DFT results

Crystal	Space group	Method	Result	experimental value
Na2PdO2 (sodium palladium oxide)	Immm, no. 71	DFT (r2SCAN)	total magnetic moment per atom 0.00 Bohr magnetons per atom	-
L21 GaNi2Sc	-	DFT (r2SCAN)	Drude plasma frequency calculated with r2SCAN 5.39 eV; r2SCAN resistivity of a square wire of width 8 nm at 300 K 26.4 μΩ cm; electrical resistivity due to phonon scattering at 77 K, calculated with Ziman's formula and the r2SCAN functional 3.79 μΩ cm; r2SCAN Drude scattering time τ at 300 K 8.5 fs; phonon-limited temperature coefficient of resistivity α (300 K) 0.351 % per K; maximum-to-minimum directional resistivity ratio from the r²SCAN functional 1.00	-
tausonite (strontium titanate)	-	DFT (r2SCAN)	heat of formation -3.45 eV atom⁻¹	formation enthalpy -1680.7 kJ/mol (298 K)
Ag2CdSiS4	Pmn21	hybrid DFT (HSE06)	highest zone-centre vibrational wavenumber from HSE06, excluding the LO shift 528 cm⁻¹; HSE06-calculated scattering efficiency S of the strongest Raman band in the 150–450 cm⁻¹ region 272.8 10⁻⁹ per cm and steradian; total Raman scattering efficiency in the 150–450 cm⁻¹ range (HSE06, LO modes excluded) 1102.8 10⁻⁹ per cm and steradian; integrated intensity of the strongest Raman peak between 150 and 450 cm⁻¹ relative to the whole spectrum (HSE06) 20 %; HSE06 frequency of the most intense Raman mode in the 150–450 cm⁻¹ range 397 cm⁻¹	-
two-layer pseudowollastonite (calcium metasilicate)	C2/c, no. 15	r²SCANh	total (electronic + ionic) dielectric constant 8.9	static permittivity 6.82 (α, ceramic, microwave frequency)
lithium hafnate	Cmmm, no. 65	a fit to the RPA's screening (on r²SCAN's bands)	screening wave vector 1.39 Å⁻¹	-
ordered GeTe0.5S0.5 (101)	P21/m, no. 11	r²SCAN+rVV10	surface formation energy 0.34 J/m2	-
nonacobalt octasulfide	Fm-3m, no. 225	DFT (r2SCAN)	cell volume per atom 13.5 A^3/atom	volume 14.39 Å³/atom (diffraction)
AsGePZn	I212121, no. 24	DFT (r2SCAN)	calculated minimum direct energy gap 1.19 eV	-
Bi17W3O34	P1	r²SCAN+U, with HSE06's ε∞	frequency of the highest optical mode at the Γ point (LO–TO splitting included) 888 cm⁻¹; maximum refractive index n over all polarization directions 2.32	-
MgAg6Sn	P4/mmm	DFT (r2SCAN)	heat of formation -0.04 eV atom⁻¹	-
Ti4N3 (titanium nitride)	Pm-3m, no. 221	DFT-PBEsol	fully quasi-harmonic average linear thermal expansivity at 300 K using the PBEsol functional 7.0 ppm/°C; PBEsol share of the thermal expansion from γ > 0 modes offset by γ < 0 modes at 300 K 0.00 %	-